We ran BLYP on Mo$_{3}$ZrN$_{4}$ (P2/m) and found that its volume is 11.1 Å³/atom.
We ran PBE0 on Ga$_{2}$InP$_{3}$ (P3m1) (at the lattice parameters of InGa$_{2}$As$_{3}$) and found that its calculated band gap is 1.49 eV.
When AlB$_{3}$P$_{4}$ (P$\bar{4}$3m) (uniaxially strained by +1% along [111]) is calculated with PET-MAD-S 1.6 (machine-learned potential), the volume is 13.8 Å³/atom.
We ran PBE on In$_{3}$Ag$_{3}$Li$_{2}$ (Cm) ((001)-plane biaxial strain: +1.5%) and found that its longest distance from In to its first shell of neighbours is 3.291 Å and its strain normal to the (001) plane is -1.202 %.
We ran PET-OMat-S (machine-learned potential) on Al$_{4}$NiCo (R$\bar{3}$m) (remark: without LO-TO splitting) and found that its highest zone-center phonon frequency is 310 cm-1.
When a two-dimensional (2D) nanosheet of AlBr$_{3}$ is calculated with HSEsol, the calculated smallest direct gap is 5.319 eV.
When InPt$_{4}$La (F$\bar{4}$3m) ((001)-plane biaxial strain: -1%) is calculated with PBEsol, the density of states within about 0.2 eV of the Fermi level is 0.470 states/eV per atom, the energy relative to the unstrained cell is 2.538 meV/atom and the mean in-plane stress, positive in tension is -2.224 GPa.
When Cu$_{2}$LiAgTe$_{2}$ (P$\bar{3}$m1) is calculated with PET-OMAD-S (machine-learned potential), the formation energy is -0.16 eV/atom.
When SnSiS$_{2}$Se$_{2}$ (P2/m) is calculated with PBE+D3(BJ), the lowest optical phonon at the zone centre (negative if imaginary) is 94.14 cm⁻¹.
When cubic ZrP (under an applied pressure of 5 GPa) is calculated with PET-OMAD-S (machine-learned potential), the volume is 17.3 Å³/atom. In the lab, ZrP (Fm-3m) at ambient pressure shows a volume of 18.30 Å³/atom (diffraction).
When Ni3Cu3Sn2 (Pm) (+3% shear strain between [010] and [001]) is calculated with r2SCAN, the density of states within about 0.2 eV of the Fermi level is 0.459 states/eV per atom, the energy relative to the unstrained cell is 2.131 meV/atom and the shear stress is 1.750 GPa.
We ran rVV10 on δ-NbN (under an applied pressure of 8 GPa) and found that its calculated band gap is 0.00 eV. In experiments on NbN (Fm-3m) at ambient pressure, the band gap is 0 eV (a metal, no gap).
We ran MACE-MPA-0+D3(BJ) (machine-learned potential) on ZnMgSi$_{2}$O$_{6}$ (R3) and found that its elastic constant C44 is 66.59 GPa, its Poisson's ratio (Hill average) is 0.284, its longitudinal speed of sound in a polycrystal is 8.578 km/s, its transverse speed of sound in a polycrystal is 4.712 km/s and its elastic Debye temperature is 752.7 K.
When WNbO$_{5}$ (I4mm) is calculated with PBEsol, the volume is 18.3 Å³/atom.
We ran LAK on ordered Mg$_{0.4}$Hg$_{0.6}$Te (Imm2) (remark: doubtful: it includes the strain energy of another functional's geometry) and found that its formation energy is -0.37 eV/atom.
We ran GFN1-xTB (tight binding) on VNbTi$_{2}$N$_{4}$ (C2/m) (remark: without LO-TO splitting) and found that its highest zone-center phonon frequency is 559 cm-1.
We ran rev-vdW-DF2 on 3R graphite (C) ((0001)-plane biaxial strain: +0.75%) and found that its energy relative to the unstrained cell is 3.647 meV/atom and its mean in-plane stress, positive in tension is 8.982 GPa.
When NbSSe (P$\bar{6}$m2) ((0001)-plane biaxial strain: +0.75%) is calculated with PBE+D3(BJ), the volume is 19.6 Å³/atom.
We ran PBE on ordered ZnS$_{0.75}$Te$_{0.25}$ (Cm) (under an applied pressure of 2 GPa) and found that its mean electron effective mass is 0.16 m_e.
When WZrSi$_{2}$ (Pmmm) is calculated with PBEsol, the volume is 15.8 Å³/atom.
When Li$_{5}$PS$_{4}$Cl$_{2}$ (Amm2) ((001)-plane biaxial strain: +0.5%) is calculated with PBEsol, the hole mass (harmonic mean over directions) is 1.411 m_e, the energy relative to the unstrained cell is 0.155 meV/atom and the mean in-plane stress, positive in tension is 0.331 GPa.
When VGaAg$_{2}$Te$_{4}$ (I$\bar{4}$) is calculated with PET-OMat-S (machine-learned potential), the shear modulus (Hill average) is 10.87 GPa, the Young's modulus (Hill average) is 29.97 GPa, the elastic constant C11 is 50.68 GPa, the elastic constant C12 is 36.97 GPa, the elastic constant C13 is 36.29 GPa and the elastic constant C33 is 49.95 GPa.
When ordered Nb$_{0.5}$Ta$_{0.5}$W (P2/m) ((001)-plane biaxial strain: -1.6%) is calculated with r2SCAN, the longest distance from W to its first shell of neighbours is 2.863 Å and the strain normal to the (001) plane is 2.260 %.
When MoNbCN (C2) (ε$_{biax}$ = -3% in the (001) plane, all other strains zero) is calculated with LDA, the density of states within about 0.2 eV of the Fermi level is 0.168 states/eV per atom.